Calculated properties

At the vdW-DF3-opt2 level, Mg2SiGeAs4 (space group I-4) shows a hole mass (harmonic mean over directions) of 0.181 m_e, a highest zone-centre vibration of the computed cell of 370.1 cm⁻¹ and an energy of mixing from MgSiAs2 and MgGeAs2 in the I-42d structure of -0.234 meV/atom.

According to DFT (LDA), copper indium selenide (space group P3m1) has a volume of 23.2 Å³/atom. When CuInSe2 (I-42d) is measured, the volume is 24.29 Å³/atom (diffraction).

According to MACE-MPA-0+D3(BJ) (machine-learned potential), TaNbO2I6 (space group Cm) (remark: doubtful: the cell and its end members may not have kept one structure) has an energy of mixing from NbOI3 and TaOI3 in the C2/m structure of -2.532 meV/atom.

According to PET-OMAD-S (machine-learned potential), indium monoarsenide (space group P6_3/mmc) has a highest zone-centre vibration of the computed cell of 164.0 cm⁻¹.

At the SevenNet-0 (machine-learned potential) level, Nb3Mo (space group Immm) shows a volume of 17.6 Å³/atom.

According to DFT-r2SCAN, hexagonal gallium mononitride (+1.2% uniaxial strain along [1-100]) has an energy relative to the unstrained cell of 1.447 meV/atom and a uniaxial stress, positive in tension of 3.539 GPa.

According to LAK, Cu2NiSiO4 (space group P2/m) (+0.8% uniaxial strain along [001]) has a calculated band gap of 1.80 eV.

At the DFT-r2SCAN level, NiAs-type ScTe (space group P63/mmc) (-1% biaxial strain in the (11-20) plane) shows a volume of 25.4 Å³/atom.

According to DFT-r2SCAN, CsTlIn2Cl4 (space group P2/m) (remark: without LO-TO splitting) has a top optical phonon of 154 cm-1.

According to PET-OMAD-S (machine-learned potential), SnPb2SiO8 (space group Cmmm) (remark: without LO-TO splitting) has a top optical phonon of 712 cm-1.

According to DFT-r2SCAN, NaLiMgSe2 (space group P3m1) (on the lattice of NaLiMgS2) has a mean distance to the nearest neighbour of 2.530 Å and a mean distance from the Se site to its first shell of neighbours of 2.630 Å.

According to DFT-PBEsol, MoPd4 (space group I4/m) (+3% biaxial strain in the (001) plane) (remark: without LO-TO splitting) has a top optical phonon of 210 cm-1.

According to DFT-PBEsol, Ca6ZrSe8 (space group Fm-3m) (+2.4% biaxial strain in the (111) plane) has an energy relative to the unstrained cell of 7.593 meV/atom and a mean in-plane stress, positive in tension of 1.868 GPa.

According to HSE06+D3, CaN2Cl2 (space group C2/m) has a volume of 26.4 Å³/atom.

According to HSE06+D3(BJ), HfTaS2Se2 (space group P2/m) has a density of states within about 0.4 eV of the Fermi level of 0.296 states/eV per atom.

According to rev-vdW-DF2, CaAuSi (space group P-6m2) (on the lattice of SrAuSi) has a calculated band gap of 0.00 eV.

At the DFT-PBEsol level, Mo2PdSi3 (space group Amm2) (remark: without LO-TO splitting) shows a top optical phonon of 323 cm-1.

At the HSE06+D3 level, GaSF (space group R3m) shows a calculated band gap of 4.60 eV.

According to DFT-HSE06, RhSn2 (space group I4/mcm) (remark: doubtful) has a density of states within about 0.4 eV of the Fermi level of 0.324 states/eV per atom.

According to DFT-PBEsol, half-Heusler MgPtSb has a density of states within about 0.2 eV of the Fermi level of 0.415 states/eV per atom, a mean Fermi velocity of 8.022 10⁵ m/s, a Drude plasma energy (mean over directions) of 6.133 eV and a resistivity times mean free path, ρλ (mean over directions) of 11.49 10⁻¹⁶ Ω m².

According to DFT-HSE06, Sc2InGa2N5 (space group C2/m) has a calculated smallest direct gap of 3.310 eV.

At the rVV10 level, L12 FeCu3 (remark: not the ground state) shows a net moment of 0.65 μB/atom.

At the DFT (LDA) level, HgCuSTe (space group R3m) shows a calculated band gap of 0.00 eV.

At the PBEsol+DMFT level, TiWS2Te2 (space group P3m1) shows a largest lasting moment of a d shell in the paramagnet of 0.155 μB, a largest instantaneous moment of a d shell of 1.534 μB and a mass enhancement of the quasiparticles of 1.120.

At the PBEsol+D3(BJ) level, ZnAl3 (space group Cmmm) shows a density of states within about 0.2 eV of the Fermi level of 0.321 states/eV per atom and a mean Fermi velocity of 12.11 10⁵ m/s.

According to SOGGA, TlSiS3 (space group P-31m) has a mean electron mass of 0.18 m_e.

According to MS-B86bl, InGa3PSb3 (space group P3m1) (remark: doubtful: it includes the strain energy of another functional's geometry) has an energy of formation of -0.08 eV/atom.

At the DFT-r2SCAN level, MnP-type tungsten monophosphide shows an electron-phonon coupling constant λ of 0.480 and an electrons' mean free path at 300 K of 4.743 nm. When it is measured, the electron–phonon coupling constant is 0.453 (single crystal, by McMillan's formula, McMillan formula).

According to WC, boron monoarsenide (space group Fm-3m) has a density of states within about 0.2 eV of the Fermi level of 0.385 states/eV per atom and a mean Fermi velocity of 12.49 10⁵ m/s.

At the DFT-r2SCAN level, B3N2P (space group I-4m2) (at 3 GPa) shows a lattice constant a of 2.775 Å, a lattice constant c of 11.83 Å, a density of 3.335 g/cm³, a mean distance to the nearest neighbour of 1.670 Å, a shortest distance from P to its first shell of neighbours of 1.857 Å and a longest distance from P to its first shell of neighbours of 1.857 Å.

At the MACE-MPA-0 (machine-learned potential) level, YScTe (space group P4/nmm) shows a shear modulus (Hill average) of 33.32 GPa, a Young's modulus (Hill average) of 86.00 GPa, an elastic constant C11 of 91.25 GPa, an elastic constant C12 of 68.72 GPa, an elastic constant C13 of 44.51 GPa and an elastic constant C33 of 118.2 GPa.

At the DFT-HSE06 level, thallous hexafluorophosphate (space group R-3) (remark: without LO-TO splitting) shows a top optical phonon of 824 cm-1.